Calculated properties

## C₁₂H₈Br₂AuN₄ (P1̄), P = 7.5 GPa
rVV10 results
remark: doubtful: the average over energy may be far from the value at the Fermi level itself, and can even change the other way
density of states N(E) averaged over approximately EF ± 0.4 eV: 0.103 states/eV per atom

## hafnium tungsten nitride HfWN₂ (P6̄)
GGA-PBEsol results
density of states N(E) averaged over approximately EF ± 0.4 eV: 0.162 states/eV per atom

## CuCr5Se8 (F-43m), -1.2% biaxial strain in the (001) plane
WC results
density of states N(E) averaged over approximately EF ± 0.4 eV: 0.299 states/eV per atom
spin polarization near the Fermi level: 93.67 %
max. atomic spin moment ms: 3.467 μ_B

## silver copper gallium sulfide AgCu₂GaS₄ (Pmn2₁)
GGA-PBEsol results
density of states N(E) averaged over approximately EF ± 0.4 eV: 0.634 states/eV per atom

## CoPt4 (I4/mmm), spins alternating (001) planes
GGA-PBEsol results
density of states N(E) averaged over approximately EF ± 0.4 eV: 1.300 states/eV per atom
max. atomic spin moment ms: 1.928 μ_B
energy relative to the ferromagnetically initialized state: -45.80 meV per Co atom

## Ba₃LaTa₄Ir₄ intermetallic (I4mm)
GGA-PBEsol results
density of states N(E) averaged over approximately EF ± 0.4 eV: 0.902 states/eV per atom

## Y₇LuC₃N (R3m)
DFT-LDA results
density of states N(E) averaged over approximately EF ± 0.4 eV: 0.821 states/eV per atom

## Cr6FeCoB4 (Amm2)
GGA-PBEsol results
density of states N(E) averaged over approximately EF ± 0.4 eV: 0.758 states/eV per atom

## Hf7AlC2N2 (Pmm2), at 12 GPa
r²SCAN results
density of states N(E) averaged over approximately EF ± 0.4 eV: 0.432 states/eV per atom

## Mn₂Ni₂PdCu intermetallic (I4/mmm), I4/mmm ordering, 56% unlike pairs
GGA-PBEsol results
density of states N(E) averaged over approximately EF ± 0.4 eV: 0.637 states/eV per atom
spin polarization near the Fermi level: -1.85 %
max. atomic spin moment ms: 3.478 μ_B
energy per atom referenced to the I4/mmm-ordered phase with 67% unlike pairs: 4.431 meV atom⁻¹

## Co₃Pt₄Cu₅ intermetallic (P3m1)
TM results
density of states N(E) averaged over approximately EF ± 0.4 eV: 0.721 states/eV per atom
spin polarization near the Fermi level: -31.78 %
max. atomic spin moment ms: 1.914 μ_B

## Hf2S3Te (C2/m), +2% uniaxial strain along [010]
rev-vdW-DF2 results
density of states N(E) averaged over approximately EF ± 0.4 eV: 0.128 states/eV per atom
E_strained − E_unstrained: 2.599 meV atom⁻¹
uniaxial tensile stress (negative in compression): 1.907 GPa

## La2Cu2O5 (Pbam), +0.8% biaxial strain in the (100) plane
r²SCAN results
density of states N(E) averaged over approximately EF ± 0.4 eV: 0.237 states/eV per atom
E_strained − E_unstrained: 0.928 meV atom⁻¹
average in-plane normal stress (+ tensile, − compressive): 1.531 GPa

## Ti2Mn2Ir2GaSi (C222), spins parallel
BLYP results
density of states N(E) averaged over approximately EF ± 0.4 eV: 0.752 states/eV per atom
spin polarization near the Fermi level: -36.59 %
max. atomic spin moment ms: 0.410 μ_B

## calcium ruthenium oxide Ca₂RuO₄ (Cmce), P = 8 GPa
r²SCAN results
density of states N(E) averaged over approximately EF ± 0.4 eV: 0.209 states/eV per atom
spin polarization near the Fermi level: -65.44 %
max. atomic spin moment ms: 1.436 μ_B
measured: Ca2RuO4 (Pbca): ordered moment = 1.3 μB (for Ru, by neutron diffraction, on a powder)

## MnAl12 (Im-3), +1.5% biaxial strain in the (001) plane
vdW-DF results
density of states N(E) averaged over approximately EF ± 0.4 eV: 0.306 states/eV per atom

## V2Co4PtGeSi4 (I4mm), at 10 GPa
r²SCAN results
density of states N(E) averaged over approximately EF ± 0.4 eV: 0.395 states/eV per atom
spin polarization near the Fermi level: 25.65 %
max. atomic spin moment ms: 0.713 μ_B

## Sc3Ni2Cu (P-3m1)
vdW-DF3-opt1 results
density of states N(E) averaged over approximately EF ± 0.4 eV: 0.730 states/eV per atom

## Cd₄N₂Se (Cmcm), constrained to the Ca₄N₂Se lattice
r²SCAN results
density of states N(E) averaged over approximately EF ± 0.4 eV: 0.137 states/eV per atom

## CoRuNi2 (Pm)
r²SCAN results
density of states N(E) averaged over approximately EF ± 0.4 eV: 1.134 states/eV per atom
spin polarization near the Fermi level: -33.84 %
max. atomic spin moment ms: 1.890 μ_B

## NbW3Se5Te3 (P3m1), +1.5% uniaxial strain along [0001]
r²SCAN+SOC results
density of states N(E) averaged over approximately EF ± 0.4 eV: 0.257 states/eV per atom

## Nb₁₂InAl₃ intermetallic (Pmmm), +1.5% strain applied along the [010] axis
DFT-LDA results
remark: doubtful: the average over energy may be far from the value at the Fermi level itself, and can even change the other way
density of states N(E) averaged over approximately EF ± 0.4 eV: 1.209 states/eV per atom

## AgSbH₆ (P4/mmm), P4/mmm ordering, 33% unlike pairs
r²SCAN results
density of states N(E) averaged over approximately EF ± 0.4 eV: 0.140 states/eV per atom
ΔE relative to the Fm3̄m configuration: 80.56 meV atom⁻¹

## GdCo2Ge2 (I4/mmm)
MS0 results
density of states N(E) averaged over approximately EF ± 0.4 eV: 0.397 states/eV per atom
max. atomic spin moment ms: 6.938 μ_B